Na2Ge2S5 (Cmcm): theory against experiment

Volume: measured: 24.11 Å³/atom (diffraction) | calculated: r²SCAN+rVV10 23.77 Å³/atom; r²SCAN 24.52 Å³/atom